CoPtO2 (R-3m), at 600 K by r2SCAN+U (remark: metallic, and in good metals electrons carry most of the heat; by r2SCAN, their part is 190 W/(m K) at 300 K; the lattice part leaves out scattering by electrons, so may be too high) → phonon thermal conductivity (κ_ph) 53 W/m·K, lattice contribution to thermal conductivity in the isotopically pure limit 53 W/m·K, phonon thermal conductivity for a grain size of 100 nm 28 W/m·K, phonon thermal diffusivity 14 mm²/s, volumetric heat capacity at constant volume 3.63 MJ/(m³ K), anharmonic phonon line width in % of frequency (heat-capacity-weighted average) 0.58
BiPtScO6 (P42nm, No. 102), at 300 K by r²SCAN → a-axis lattice thermal conductivity 13 W/m·K, κ_lat (b axis) 13 W/m·K, κ_ph ∥ c 14 W/m·K
B4 zinc monoxide, at 300 K by r²SCAN → a-axis lattice thermal conductivity 46 W/m·K, κ_lat (b axis) 46 W/m·K, κ_ph ∥ c 53 W/m·K; vs measured: thermal conductivity = 60 W/(m K) (wurtzite, in the basal plane), thermal conductivity = 55 W/(m K) (along c, 295 K, time-domain thermoreflectance)
Ca2FeN2 (C2/m), at 600 K by r²SCAN → a-axis lattice thermal conductivity 4.7 W/m·K, κ_lat (b axis) 4.8 W/m·K, κ_ph ∥ c 3.8 W/m·K
Cu2BeSiSe4 (I-42m), at 600 K by r²SCAN → a-axis lattice thermal conductivity 3.9 W/m·K, κ_lat (b axis) 3.9 W/m·K, κ_ph ∥ c 3.0 W/m·K
scandium oxyiodide (C2/m, No. 12), at 600 K by r2SCAN+rVV10 → κ_lat (b axis) 3.3 W/m·K
Mn3CrO6 (R-3, No. 148), at 600 K by r2SCAN+U → phonon thermal conductivity (κ_ph) 3.7 W/m·K, lattice contribution to thermal conductivity in the isotopically pure limit 3.7 W/m·K, phonon thermal conductivity for a grain size of 100 nm 2.9 W/m·K, phonon thermal diffusivity 1.0 mm²/s, volumetric heat capacity at constant volume 3.74 MJ/(m³ K), anharmonic phonon line width in % of frequency (heat-capacity-weighted average) 4.0
La5Mo2O12 (P1, No. 1), at 300 K by r2SCAN+U → phonon thermal conductivity (κ_ph) 4.2 W/m·K, lattice contribution to thermal conductivity in the isotopically pure limit 4.3 W/m·K, phonon thermal conductivity for a grain size of 100 nm 2.8 W/m·K, phonon thermal diffusivity 1.9 mm²/s, volumetric heat capacity at constant volume 2.19 MJ/(m³ K), anharmonic phonon line width in % of frequency (heat-capacity-weighted average) 2.8